First-principles data

Task: estimate the DFT-PBE result for a tetragonal silica(110) slab (I-4) (18.8 Å film).
Answer: theoretical bandgap energy 3.76 eV
As measured, bulk SiO2 (quartz, P3121) has a band gap of 9.0 eV (approximate).

Task: estimate the PBE+D3(BJ) result for trigonal Ga₂TeSe (P3m1).
Answer: volume per atom 27.1 Å3/atom

Task: estimate the GFN1-xTB (tight binding) result for gamma-silver iodide.
Answer: volume per atom 36.0 Å3/atom
Experiment gives it a volume of 34.31 Å³/atom (diffraction).

Task: estimate the DFT-PBEsol result for a hexagonal aluminum monoxycarbide(11-20) slab (P-6m2) (6.9 Å film).
Answer: ionization potential 5.30 eV

Q: What does DFT-PBEsol give for a D022 TaGa₃(100) slab (7.6 Å film)?
A: The work function is 4.52 eV.

Task: estimate the DFT-PBEsol result for a neutral P vacancy in NaZnP (P4/nmm) (24-atom cell) (remark: doubtful).
Answer: net spin magnetic moment per cell 0.100 μ_B and maximum site-projected spin moment 0.006 μ_B

Task: estimate the DFT-PBE result for a 2D sheet of Ga₂SeS.
Answer: ionization potential 6.01 eV

Q: What does vdW-DF-cx give for a 2D sheet of CdI2-type hafnium disulfide (1 layer)?
A: The ionization potential is 6.40 eV.

Task: estimate the HSE06@PBE result for a cubic cadmium sulfide(110) slab (F-43m) (6.3 Å film).
Answer: theoretical direct gap E_g,dir 2.596 eV
Experiment gives bulk CdS (zincblende, F-43m) a band gap of 2.53 eV (300 K, direct).

Task: estimate the MS2 result for neutral antisite Ge on the Te sublattice in a sheet of gallium germanium telluride (24-atom cell) (remark: doubtful).
Answer: electron affinity (EA) 4.58 eV

Task: estimate the DFT (LDA) result for a tetragonal TaRu₂Al(110) slab (P4/mmm) (8.8 Å film) (remark: doubtful: it includes the strain energy of another functional's geometry).
Answer: surface energy γ 2.79 J m⁻²

Task: estimate the HSE06@PBE result for rhombohedral InGaAl₂O₆ (R3).
Answer: theoretical largest energy gap near the Fermi level 4.947 eV and theoretical energy gap between occupied and unoccupied states 4.947 eV

Q: What does rev-vdW-DF2 give for a rhombohedral HfTaC₂(10-10) slab (R-3m) (5.5 Å film)?
A: The work function is 4.44 eV.

Q: What does MACE-MPA-0 (machine-learned potential) give for orthorhombic K₄Na₄O₂ICl₃ (Amm2)?
A: The volume per atom is 28.3 Å3/atom.

Task: estimate the LAK result for P substituting for S (site 1 of 2) in LiHS (Pmc21) (1 in 8).
Answer: net spin magnetic moment per cell 1 μ_B and maximum site-projected spin moment 0.368 μ_B

Task: estimate the PET-OMat-S+D3(BJ) (machine-learned potential) result for a 2D sheet of monoclinic Li₃AlGa₂S₆ (C2) (2 layers).
Answer: energy of cleavage 0.36 J m⁻²